DFT results

| Formula | Space group | Theory | Remark | Bulk modulus B0 [GPa] | measured |
|---|---|---|---|---|---|
| Ni2O4Si spinel | - | BEEF-vdW | - | 188 | bulk modulus = 227 GPa (spinel, K' fixed at 4) |
| alpha-AgGaO2 | R-3m | PBE0 | - | 157 | bulk modulus = 172 GPa (delafossite, powder, high-pressure X-ray diffraction) |
| olivine-type Al2BeO4 | - | B3LYP | - | 228 | bulk modulus = 242 GPa (olivine, single crystal, 300 K, isothermal, K' fixed at 4, natural sample, high-pressure X-ray diffraction) |
| β-K2SO4-type O4SeTl2 | - | MS2 | it relaxed far from the starting structure | 28 | - |
| OZn | - | optB88-vdW | - | 136 | bulk modulus = 142.6 GPa (zincite, single crystal, 298 K, adiabatic, constant electric field) |
| Cl5KPb2 | No. 14 | r2SCAN0 | it relaxed far from the starting structure | 24 | - |
| wolframite-type MgO4W | No. 13 | LDA, under hydrostatic pressure | - | 157 | bulk modulus = 160 GPa (wolframite, powder, high-pressure x-ray diffraction) |
| wurtzite-derived BeN2Si | - | revPBE+D3 | - | 235 | - |
| B1 PbSe | - | PBEsol, Reuss's bound at 300 K, on the crystal relaxed again in that | - | 50 | bulk modulus = 47.7 GPa (cubic, from elastic constants) |
| pyrite-type MnS2 | - | vdW-DF3-opt2 | - | 149 | bulk modulus = 76 GPa (hauerite, powder, isothermal, static compression) |
| CsCl-type AgMg | - | PBE+D3 | - | 75 | bulk modulus = 66.2 GPa (beta', single crystal, 250 K, from single-crystal elastic constants) |
| L12 Rh3Zr | No. 221 | OFR2 | - | 235 | - |